Computed values

Stillinger-Weber (force field) gives the mercury zinc telluride HgZnTe2 in P6_3mc a V/N of 30.9 A^3/atom. MACE-MPA-0 (machine-learned potential) predicts that Ti3GeO8 in Cmmm has a V/N of 10.4 A^3/atom. MACE-MPA-0 (machine-learned potential) predicts that SrPBr in I4mm has a V/N of 31.4 A^3/atom. PBE+D3(BJ) gives gamma-GaSe a V/N of 24.5 A^3/atom. As measured, GaSe (P63/mmc) has a volume of 24.24 Å³/atom (diffraction). PBE predicts that ZrNb3Mo2C3 in P3m1 has a V/N of 14.0 A^3/atom. MACE-MPA-0 (machine-learned potential) predicts that TaSi in P63/mmc (at 4.5 GPa) has a V/N of 20.2 A^3/atom. SevenNet-0 (machine-learned potential) gives the copper cadmium hafnium oxide Cu2CdHfO4 in I4mm a V/N of 12.2 A^3/atom. PBEsol gives KH2PO3Te in Cm (-1.2% uniaxial strain along [010]) a V/N of 16.2 A^3/atom. PBEsol gives the Ti-Ta compound TiTa in Cmmm a V/N of 17.0 A^3/atom. PBE gives the indium aluminum oxide InAlO3 in R3m (+1.6% uniaxial strain along [0001]) a V/N of 11.3 A^3/atom. LDA gives GeSi3 in P3m1 a V/N of 20.0 A^3/atom. PBEsol gives the scandium aluminum indium nitride Sc3Al2InN6 in P-1 (P-1 order with 36% unlike pairs) a V/N of 10.6 A^3/atom.